Task: estimate the r²SCAN result for Ca2CrSbO6 [C2/m].
Answer: total magnetic moment per atom 0.3 μ_B/atom
Measurements on Ca2CrSbO6 (P21/c) find a saturation moment per atom of 0.235 μB (polycrystal, 2 K, magnetization).

Task: estimate the r²SCAN result for Li2CdSnS4 [I-42m].
Answer: theoretical direct band gap 2.403 eV
Experiment gives Li2CdSnS4 (orthorhombic, Pmn21) a band gap of 3.26 eV.

Q: What does MS1 give for MgTiN2 [I-42d]?
A: The average volume per atom is 13 Å^3/atom.

Q: What does TM give for Cs2NaNbOF5 [I4mm] (+1% [110] uniaxial strain)?
A: The electronic density of states near the Fermi level (within about 0.2 eV) is 0.544 states/eV per atom.

Task: estimate the r2SCAN+D3(BJ) result for C10H12Cl2AgN4O2 [P-1].
Answer: distance from N to its farthest first-shell neighbor 1.339 Å

Task: estimate the SOGGA result for Ca4AgSnN2 [Amm2].
Answer: electronic density of states near the Fermi level (within about 0.2 eV) 0.289 states/eV per atom

Q: What does r²SCAN give for Na2LiAu3C6 [R32]?
A: The energy at which optical absorption first reaches 10 per micrometre is 2.566 eV, the 589 nm refractive index is 2.525, the 193 nm refractive index is 1.251 and the optical extinction coefficient at a wavelength of 193 nm is 0.693.

Task: estimate the vdW-DF3-opt1 result for NbMoCo [P2/m] (remark: doubtful: it includes the strain energy of another functional's geometry).
Answer: ΔE vs. I4mm order 65.94 meV atom⁻¹

Task: estimate the rVV10 result for C3H20Cl2N2O5Pt [P-1] (at 2 GPa) (remark: doubtful: the cell isn't fully relaxed).
Answer: average volume per atom 8 Å^3/atom
Experimentally, C3H20Cl2N2O5Pt (P-1) at ambient pressure has a volume of 9.32 Å³/atom (150 K, diffraction).

Q: What does GFN1-xTB (tight binding) give for ordered W0.5Mo0.5S0.5Se1.5 [Pm] (-1.6% [010] uniaxial strain) (remark: doubtful: it relaxed to a cell whose proportions differ from the given one's by over 8%)?
A: The theoretical band gap is 1.3 eV.

Q: What does HSE06 give for ordered Mg0.4Cd0.6S0.6Se0.4 [Imm2] (+0.5% [001] uniaxial strain)?
A: The theoretical direct band gap is 2.352 eV, the E_strain is 0.039 meV atom⁻¹ and the uniaxial normal stress (compression negative) is 0.139 GPa.

Q: What does HSE06 give for GaB2As3 [Imm2]?
A: The theoretical band gap is 1.1 eV.

Task: estimate the HSE06 result for AgAu3Hg4S4 [P-1] (+1.5% (100) biaxial strain).
Answer: lattice parameter a 6.527 Å, b-axis length 7.149 Å, c lattice constant 7.717 Å, mass density 8.449 g/cm3, average nearest-neighbor distance ⟨d_NN⟩ 2.361 Å and shortest Hg–neighbor distance in the first coordination shell 2.425 Å

Task: estimate the r²SCAN result for Sr2Ca4SeTe5 [C2/m] (remark: doubtful).
Answer: electron effective mass 0.37 m_0

Q: What does r²SCAN give for ScSeCl [Pmmn] (keeping the ScSCl lattice)?
A: The theoretical direct band gap is 1.510 eV.

Q: What does PBEsol give for TiCoPtAl [F-43m] (+2.4% [001] uniaxial strain, lateral dimensions fixed)?
A: The m_L (most magnetic element) is 0.025 Bohr magnetons and the uniaxial normal stress (compression negative) is 4.007 GPa.